Within ωB97X, KInO2 (R-3m) is found to have a calculated band gap of 6.67 eV.
Zn2GeSiN4 (#121) was studied in B3PW91, where its calculated band gap equals 3.53 eV.
Within PBEsol+DMFT, InPd2Zr (#123) is found to have a calculated band gap of 0.00 eV. Experimentally, InPd2Zr (Heusler, Fm-3m) has a band gap of 0 eV (a metal, no gap).
W4ZrSe10 (#164) (on the lattice of ZrTi4Se10) was studied in HSE, where its calculated band gap equals 0.00 eV.
Zr2TiS5Se (#8) (-2.25% biaxial strain in the (001) plane, other dimensions held) was studied in rev-vdW-DF2 (remark: doubtful: the gap is so narrow that the bands may be crossed or inverted), where its calculated band gap equals 0.10 eV.
Tl3Na2RbI6 (#12) was studied in GGA-PBEsol, where its calculated band gap equals 2.60 eV.
Within HSE, Bi2O2Se (bismuth oxyselenide) (#139) is found to have a calculated band gap of 1.15 eV.
Within HSE06+D3, CF2OS (P21/c) (-0.75% biaxial strain in the (010) plane) is found to have a calculated band gap of 4.98 eV.
ZrMo2O8 (zirconium(IV) molybdate) (#12) (+1.6% uniaxial strain along [001]) was studied in RS-DDH, where its calculated band gap equals 4.87 eV.
In2Sc2P3F3 (#5) was studied in HSE, where its calculated band gap equals 1.17 eV.
Within r²SCAN, B4PAsBiSb (#6) is found to have a calculated band gap of 0.42 eV.
Within r2SCAN+rVV10, Al7Ni3Pt2Co2 (#123) is found to have a calculated band gap of 0.00 eV.
VTi3Se3Te5 (#156) was studied in r2SCAN+rVV10, where its calculated band gap equals 0.00 eV.
B7N3P3As (#44) was studied in optB86b-vdW, where its calculated band gap equals 0.34 eV.
Within MVS, Ta4HfC3N (#8) (+0.5% uniaxial strain along [100]) is found to have a calculated band gap of 0.00 eV.
SnAg2BeTe4 (#42) was studied in r²SCAN, where its calculated band gap equals 0.00 eV.
Within HISS, Cu6SbSn (#187) is found to have a calculated band gap of 0.00 eV.
GaTi3N (#63) was studied in r²SCAN, where its calculated band gap equals 0.00 eV.
Within DD-PBE0, TeBiCl (#156) is found to have a calculated band gap of 1.86 eV. As measured, TeBiCl (P63mc) has a band gap of 0.77 eV (an absorption edge that doping may raise slightly, at 5 K, by infrared transmission, on thin flakes).
Within r²SCAN, Ni2Se3 (#166) (on the lattice of Pd2Se3) is found to have a calculated band gap of 0.00 eV.
Mg5Y (P6/mmm) was studied in HSE, where its calculated band gap equals 0.00 eV.
Within HSE12s, Mg2Cd5Te7 (R3m) (+2.25% biaxial strain in the (0001) plane) is found to have a calculated band gap of 1.70 eV.
AgNiI4 (C2) was studied in HSE, where its calculated band gap equals 0.79 eV.
AsS2 (#5) was studied in HSE06+D3, where its calculated band gap equals 2.73 eV.